crystal  space group  case  functional  remark  result  experimental value
Ca4MgCdP2As2  Cm  -0.5% biaxial strain in the (001) plane  hybrid DFT (HSE06)  -  lattice constant a 15.96 Å; lattice constant b 4.210 Å; lattice constant c 7.317 Å; density 3.437 g/cm³; mean distance to the nearest neighbour 2.720 Å; shortest distance from P to its first shell of neighbours 2.523 Å  -
Y2AsSb  P4/mmm  -  DFT (r2SCAN)  -  lattice constant a 4.262 Å; lattice constant c 6.033 Å; density 5.675 g/cm³; mean distance to the nearest neighbour 3.014 Å  -
AsOF  P21  -  rev-vdW-DF2  -  lattice constant a 4.003 Å; lattice constant b 4.407 Å; lattice constant c 5.633 Å; density 3.693 g/cm³; mean distance to the nearest neighbour 1.814 Å; β of the conventional cell 95.88 °  -
chalcopyrite AgAlS2  I-42d  at 1 GPa  hybrid DFT (HSE06)  -  lattice constant a 5.712 Å; lattice constant c 10.32 Å; density 3.926 g/cm³; mean distance to the nearest neighbour 2.328 Å; shortest distance from S to its first shell of neighbours 2.250 Å; longest distance from S to its first shell of neighbours 2.560 Å  AgAlS2 (chalcopyrite, I-42d) at ambient pressure: a = 5.7, c = 10.26 Å (298 K), density 3.94 g/cm³
diiron silicide  P-3m1  ε_[0001] = -1.6%, uniaxial  DFT-PBEsol  -  lattice constant a 3.899 Å; lattice constant c 4.701 Å; density 7.501 g/cm³; mean distance to the nearest neighbour 2.343 Å; shortest distance from Fe to its first shell of neighbours 2.339 Å; longest distance from Fe to its first shell of neighbours 2.404 Å  unstrained Fe2Si (hexagonal, P-3m1): a = 4.05, c = 5.09 Å; unstrained Fe2Si (phase not stated): density 7 g/cm³
C4H7I2NTe2  Cc  +2.4% uniaxial strain along [001]  hybrid DFT (HSE06)  -  lattice constant a 18.88 Å; lattice constant b 6.429 Å; lattice constant c 13.92 Å; density 3.096 g/cm³; mean distance to the nearest neighbour 1.479 Å; shortest distance from I to its first shell of neighbours 2.776 Å  -
K2GeBr6  I4/m  -  hybrid DFT (HSE06)  -  lattice constant a 7.338 Å; lattice constant c 10.88 Å; density 3.574 g/cm³; mean distance to the nearest neighbour 2.704 Å  -
Mn2AlB2 MAB phase  Cmmm  +2.4% biaxial strain in the (100) plane  DFT-PBEsol  -  lattice constant a 2.826 Å; lattice constant b 11.26 Å; lattice constant c 2.865 Å; density 5.773 g/cm³; mean distance to the nearest neighbour 2.001 Å; shortest distance from Al to its first shell of neighbours 2.311 Å  Mn2AlB2 (Cmmm): a = 2.92, b = 11.08, c = 2.89 Å (diffraction, on the paper's own axes)
SRO  P63mc  under 5 GPa  DFT (r2SCAN)  -  lattice constant a 5.425 Å; lattice constant c 5.010 Å; density 6.157 g/cm³; mean distance to the nearest neighbour 2.097 Å; shortest distance from Ru to its first shell of neighbours 1.971 Å; longest distance from Ru to its first shell of neighbours 1.991 Å  SrRuO3 (orthorhombic perovskite, Pnma) at ambient pressure: density 6518 kg/m³
SnZn3Cu12  P4/mmm  -  DFT (r2SCAN)  -  lattice constant a 3.716 Å; lattice constant c 14.47 Å; density 8.956 g/cm³; mean distance to the nearest neighbour 2.564 Å; shortest distance from Zn to its first shell of neighbours 2.551 Å; longest distance from Zn to its first shell of neighbours 2.628 Å  -
GaSr4Si3  Pmm2  ε_[001] = -1%, uniaxial  DFT (r2SCAN)  -  lattice constant a 4.152 Å; lattice constant b 4.802 Å; lattice constant c 11.39 Å; density 3.687 g/cm³; mean distance to the nearest neighbour 2.910 Å; shortest distance from Ga to its first shell of neighbours 2.550 Å  -
Ga6TeSe2S3  P3m1  +0.5% uniaxial strain along [1-100]  HSE06+D3  -  lattice constant a 3.739 Å; lattice constant c 24.32 Å; density 4.525 g/cm³; mean distance to the nearest neighbour 2.419 Å; shortest distance from Te to its first shell of neighbours 2.577 Å; longest distance from Te to its first shell of neighbours 2.578 Å  -
NaBrF2  R-3m  -2.4% (0001) biaxial strain  hybrid DFT (HSE06)  -  lattice constant a 3.697 Å; lattice constant c 18.09 Å; density 3.278 g/cm³; mean distance to the nearest neighbour 2.076 Å; shortest distance from Na to its first shell of neighbours 2.374 Å; longest distance from Na to its first shell of neighbours 2.374 Å  -
Ni7Pt  P-6m2  +2.4% (0001) biaxial strain  DFT (r2SCAN)  -  lattice constant a 5.138 Å; lattice constant c 4.048 Å; density 10.87 g/cm³; mean distance to the nearest neighbour 2.500 Å; shortest distance from Pt to its first shell of neighbours 2.537 Å; longest distance from Pt to its first shell of neighbours 2.569 Å  -
CoRb2F4  I4/mmm  ε_[110] = +2%, uniaxial  DFT (r2SCAN)  -  lattice constant a 4.160 Å; lattice constant c 13.56 Å; density 4.330 g/cm³; mean distance to the nearest neighbour 2.255 Å; shortest distance from Rb to its first shell of neighbours 2.819 Å; longest distance from Rb to its first shell of neighbours 2.979 Å  unstrained CoRb2F4 (K2NiF4 type, I4/mmm): a = 4.135, c = 13.67 Å
SrRuFeO6  P312  -  DFT (r2SCAN)  -  lattice constant a 5.011 Å; lattice constant c 5.424 Å; density 4.794 g/cm³; mean distance to the nearest neighbour 1.934 Å  -
Ga2Pd5Sr  Immm  -  DFT (r2SCAN)  -  lattice constant a 3.987 Å; lattice constant b 7.077 Å; lattice constant c 10.13 Å; density 8.818 g/cm³; mean distance to the nearest neighbour 2.547 Å; shortest distance from Sr to its first shell of neighbours 3.295 Å  -
Y6NbO12  R-3  -  DFT (r2SCAN)  -  lattice constant a 9.787 Å; lattice constant c 9.306 Å; density 5.281 g/cm³; mean distance to the nearest neighbour 2.129 Å  -
hexagonal zinc telluride  P63mc  -  hybrid DFT (HSE06)  -  lattice constant a 4.334 Å; lattice constant c 7.129 Å; density 5.527 g/cm³; mean distance to the nearest neighbour 2.659 Å; shortest distance from Te to its first shell of neighbours 2.659 Å; longest distance from Te to its first shell of neighbours 2.665 Å  a = 4.31, c = 7.09 Å (hexagonal high-temperature form, high-temperature form, above 430 C); ZnTe (F-43m): density 5.6 g/cm³
C3H5N9  P-1  under 1.5 GPa  r2SCAN+D3(BJ)  -  lattice constant a 4.825 Å; lattice constant b 5.767 Å; lattice constant c 11.44 Å; density 1.848 g/cm³; mean distance to the nearest neighbour 1.189 Å; shortest distance from H to its first shell of neighbours 1.018 Å  -
C10H4Cl2N4S4  P21/c  -  HSE06+D3  -  lattice constant a 3.997 Å; lattice constant b 23.99 Å; lattice constant c 8.320 Å; density 1.781 g/cm³; mean distance to the nearest neighbour 1.325 Å; β of the conventional cell 117.5 °  -
Ru5W2  R-3m  -  DFT (r2SCAN)  -  lattice constant a 2.726 Å; lattice constant c 46.62 Å; density 14.50 g/cm³; mean distance to the nearest neighbour 2.704 Å; shortest distance from W to its first shell of neighbours 2.723 Å; longest distance from W to its first shell of neighbours 2.759 Å  -
hexagonal niobium disilicide  -  -  DFT (r2SCAN)  -  lattice constant a 4.794 Å; lattice constant c 6.575 Å; density 5.676 g/cm³; mean distance to the nearest neighbour 2.574 Å; shortest distance from Nb to its first shell of neighbours 2.611 Å; longest distance from Nb to its first shell of neighbours 2.836 Å  a = 4.795 Å (hexagonal), density 5.6 g/cm³ (hexagonal)
Ir8Mo  I4/mmm  -  DFT-PBEsol  -  lattice constant a 8.147 Å; lattice constant c 3.834 Å; density 21.32 g/cm³; mean distance to the nearest neighbour 2.682 Å  -
C4H21NO6  P21/m  under 1 GPa  r2SCAN+D3(BJ)  doubtful: two programs disagree under rVV10  lattice constant a 7.229 Å; lattice constant b 7.793 Å; lattice constant c 8.347 Å; change in volume -5.638 %  C4H21NO6 (P21/m): a = 7.861, b = 8.145, c = 8.684 Å (single crystal, 190 K, single-crystal X-ray diffraction, on the paper's own axes)
triiron boride  Pnma  ε_[001] = +1%, uniaxial  DFT-PBEsol  -  lattice constant a 5.228 Å; lattice constant b 6.502 Å; lattice constant c 4.363 Å; density 7.987 g/cm³; mean distance to the nearest neighbour 2.045 Å; shortest distance from B to its first shell of neighbours 2.030 Å  Fe3B (Pnma): a = 5.43, b = 6.66, c = 4.45 Å (polycrystal, X-ray and electron diffraction, on the paper's own axes); unstrained Fe3B (tetragonal, I-4): density 7.3 g/cm³ (theoretical density)
Ga2Al2BAs5  Cm  Cm order with 58% unlike pairs  hybrid DFT (HSE06)  -  lattice constant a 3.860 Å; lattice constant b 6.711 Å; lattice constant c 8.758 Å; density 4.642 g/cm³; mean distance to the nearest neighbour 2.305 Å  -
Zr2TiHfO2  Pm  Pm ordered phase, 46% dissimilar pairs  DFT (r2SCAN)  -  lattice constant a 5.120 Å; lattice constant b 3.184 Å; lattice constant c 5.495 Å; density 8.173 g/cm³; mean distance to the nearest neighbour 2.243 Å  -
double perovskite PtNiLa2O6  -  magnetic ordering: ferromagnetic  DFT (r2SCAN)  -  lattice constant a 5.559 Å; lattice constant b 5.673 Å; lattice constant c 9.645 Å; density 8.368 g/cm³; mean distance to the nearest neighbour 2.110 Å; β of the conventional cell 125.0 °  PtNiLa2O6 (P21/c): a = 5.574, b = 5.63 Å (X-ray powder Rietveld, on the paper's own axes)
tetragonal CHN  -  under 0.5 GPa  HSE06+D3  -  lattice constant a 4.284 Å; lattice constant c 4.234 Å; density 1.155 g/cm³; mean distance to the nearest neighbour 1.105 Å; shortest distance from C to its first shell of neighbours 1.083 Å; longest distance from C to its first shell of neighbours 1.149 Å  CHN (phase I (tetragonal, high-temperature), I4mm) at ambient pressure: a = 4.63, c = 4.34 Å (diffraction)
Hf3SSeTe4  P3m1  +0.8% (0001) biaxial strain  r2SCAN+D3(BJ)  -  lattice constant a 3.900 Å; lattice constant c 19.58 Å; density 7.449 g/cm³; mean distance to the nearest neighbour 2.761 Å; shortest distance from Hf to its first shell of neighbours 2.564 Å; longest distance from Hf to its first shell of neighbours 2.886 Å  -
Ga2BaB2O7  Cmcm  -3% (001) biaxial strain  hybrid DFT (HSE06)  -  lattice constant a 11.44 Å; lattice constant b 8.440 Å; lattice constant c 5.976 Å; density 4.725 g/cm³; mean distance to the nearest neighbour 1.621 Å; shortest distance from Ba to its first shell of neighbours 2.639 Å  Ga2BaB2O7 (Cmcm): a = 11.743, b = 8.708, c = 5.804 Å (X-ray powder diffraction, on the paper's own axes)